Computed values

Crystal  Symmetry  System  Functional  Remark  Result  measured
ε-InSe  -  +3.6% axial strain in the [11-20] direction  PBEsol+D3(BJ)  doubtful: the gap is so narrow that the bands may be crossed or inverted  computed smallest direct gap 0.096 eV  unstrained InSe (P-6m2): band gap 1.31 eV (4 K, near-band-edge photoluminescence peak)
tetragonal VGeO4  I41md  -  HSEsol  -  computed band gap 2.69 eV  -
trigonal S  P3221  +1% axial strain in the [0001] direction  HSE06+D3  -  volume 27.0 Å³ per atom  unstrained S (Fddd): volume 25.76 Å³/atom (298 K, diffraction)
Fe3B  Pnma  +1.5% uniaxial strain along [001], other dimensions held  PBEsol  -  mean distance to the nearest neighbour 2.051 Å; shortest distance from B to its first shell of neighbours 2.036 Å; longest distance from B to its first shell of neighbours 2.515 Å  -
VFeIrNi  Pmmm  +1% biaxial strain in the (001) plane  PBEsol  doubtful  magnetic moment 0.41 μB per atom  -
orthorhombic InGa4P2As3  Imm2  under biaxial strain of -4.5% in the (001) plane, other dimensions fixed  HSE06  -  computed smallest direct gap 1.958 eV; energy relative to the unstrained cell 54.26 meV/atom; mean in-plane stress, positive in tension -9.428 GPa  -
monoclinic HfSn4S8Se2  C2/m  +3% (001) biaxial strain  TASK  -  computed smallest direct gap 1.716 eV  -
rhombohedral ZnRhH6  R-3  -  AM05  doubtful: it includes the strain energy of another functional's geometry  formation energy 0.24 eV per atom  -
orthorhombic AgCu2O4  Imma  -  rSCAN  -  computed band gap 0.00 eV  -
orthorhombic InGa5N3As3  Pmm2  -  MS1  -  formation energy -0.13 eV per atom  -
NiAs-type ScTe  P63/mmc  -  r²SCAN  -  volume 25.8 Å³ per atom  -
cubic perovskite BaNpO3  -  -  PBEsol+U  -  magnetic moment 0.60 μB per atom  -